First-principles data

[LDA] LiAgSnSbAs (space group Pmm2): near-Fermi-level density of states (DOS, window half-width ≈ 0.4 eV) = 0.239 states/eV per atom
[r²SCAN] L11 PtCu (space group R-3m): near-Fermi-level density of states (DOS, window half-width ≈ 0.4 eV) = 0.474 states/eV per atom
[GGA-PBE] TaSiC2 (space group P63mc), Fe substituting for Si, 1 in 8: near-Fermi-level density of states (DOS, window half-width ≈ 0.4 eV) = 0.357 states/eV per atom, spin polarisation of the electronic states near the Fermi level = -3.55 %, total spin magnetic moment of the cell = 2.887 μ_B, largest atomic spin magnetic moment = 2.415 μ_B
[GFN1-xTB (tight binding)] Si2CGe (space group P-4m2), neutral Vac_{C}, -1% biaxial strain in the (001) plane of the ordered structure, 32-atom supercell: near-Fermi-level density of states (DOS, window half-width ≈ 0.4 eV) = 0.310 states/eV per atom
[WC] WMo (space group Pmmm): near-Fermi-level density of states (DOS, window half-width ≈ 0.4 eV) = 0.541 states/eV per atom
[GGA-PBE] CoAu3 (space group Pm-3m) (remark: not the ground state; doubtful): near-Fermi-level density of states (DOS, window half-width ≈ 0.4 eV) = 0.975 states/eV per atom, spin polarisation of the electronic states near the Fermi level = -67.82 %
[r²SCAN] TaNbP2 (space group Pmm2), S substituting for P (next to 2 Nb and 4 Ta), 25% S (remark: doubtful: the average over energy may be far from the value at the Fermi level itself, and can even change the other way): near-Fermi-level density of states (DOS, window half-width ≈ 0.4 eV) = 0.288 states/eV per atom
[GGA-PBE] WRu (space group P-6m2), neutral Vac_{Ru}, 36-site supercell: near-Fermi-level density of states (DOS, window half-width ≈ 0.4 eV) = 0.861 states/eV per atom
[GGA-PBE] Ba5Al5Pb (space group P-6m2), neutral Ba vacancy (14-fold site), 33-atom cell: near-Fermi-level density of states (DOS, window half-width ≈ 0.4 eV) = 0.527 states/eV per atom
[optB88-vdW] tungsten tetraboride (space group Immm), ε_biaxial = +1.5%, strain plane (001): near-Fermi-level density of states (DOS, window half-width ≈ 0.4 eV) = 0.115 states/eV per atom
[GGA-PBE] face-centered cubic nickel: near-Fermi-level density of states (DOS, window half-width ≈ 0.4 eV) = 1.451 states/eV per atom, spin polarisation of the electronic states near the Fermi level = -64.31 %, largest atomic spin magnetic moment = 0.659 μ_B; vs measured: ordered moment = 0.6 μB (for Ni, reduced to saturation at 0 K)
[r²SCAN] HfSnTe4 (space group Imma): near-Fermi-level density of states (DOS, window half-width ≈ 0.4 eV) = 0.447 states/eV per atom